Computed values

Ca2Nb2O7 [#4] by MACE-MPA-0 (machine-learned potential) → atomic volume 13.3 Å³/atom; vs observed: volume = 12.75 Å³/atom (diffraction)
BaBe2MgB2O6F2 [P-3] by HSE06 → atomic volume 10.1 Å³/atom
Mn4ZnGaN2 [#187] by GGA-PBEsol → atomic volume 10.5 Å³/atom
MnCuGa2 [#123] by MACE-MPA-0 (machine-learned potential) → atomic volume 13.7 Å³/atom
SrCa3Pt2Pd [R-3m], R-3m order with 25% unlike pairs by GGA-PBEsol → atomic volume 24.3 Å³/atom
Na2LiWO3Br3 [#146] by GGA-PBEsol → atomic volume 19.0 Å³/atom
Mn5Ir [#65] by MACE-MPA-0 (machine-learned potential) → atomic volume 11.9 Å³/atom
B2 PbS by HSE06 → atomic volume 23.8 Å³/atom; vs observed: PbS (Fm-3m): volume = 25.98 Å³/atom (200 K, diffraction)
Ta3W4 [#139] by GGA-PBEsol → atomic volume 16.4 Å³/atom
Fe3AlSiGe [#123] by r²SCAN → atomic volume 11.0 Å³/atom
BaPtSi3 [#107], -4.5% biaxial strain in the (001) plane by rMS-RPBEl → atomic volume 18.4 Å³/atom
ilmenite-type MgGeO3 [R-3], -0.5% uniaxial strain along [0001] by HSE06 → atomic volume 9.6 Å³/atom; vs observed: unstrained MgGeO3 (R-3): volume = 9.67 Å³/atom (diffraction)
La2ScAlO6 [#12] by HSE06 → atomic volume 12.0 Å³/atom
CrRh5 [#123], +1.2% uniaxial strain along [100] by MS-B86bl → atomic volume 13.4 Å³/atom
wurtzite-derived Mg2PN3, -2.4% biaxial strain in the (100) plane by r²SCAN → atomic volume 10.4 Å³/atom; vs observed: unstrained Mg2PN3 (Cmc21): volume = 10.87 Å³/atom (diffraction)
Ti5Te4 [#87], at 1 GPa by LDA → atomic volume 20.2 Å³/atom; vs observed: Ti5Te4 (I4/m) at ambient pressure: volume = 21.65 Å³/atom (diffraction)